DFT results

Q: What does DFT (LDA) give for TaMo3Se6Te2 (P3m1)?
A: The total magnetic moment per atom is 0.00 Bohr magnetons per atom.

Q: What does rMS-RPBEl give for FeNi (#166)?
A: The total magnetic moment per atom is 1.70 Bohr magnetons per atom.
Experiment gives Fe0.5Ni0.5 (alloy, Fm-3m) a saturation moment per atom of 1.69 μB (experimental value quoted from Swartzendruber et al.).

Q: What does DFT-PBEsol give for Fe2Co4Si3Ge (#25) (under uniaxial strain of -1% in the [001] direction)?
A: The total magnetic moment per atom is 0.44 Bohr magnetons per atom.

Q: What does DFT-PBEsol give for RuIr2Co2 (#164) (ferromagnetic alignment)?
A: The total magnetic moment per atom is 0.65 Bohr magnetons per atom.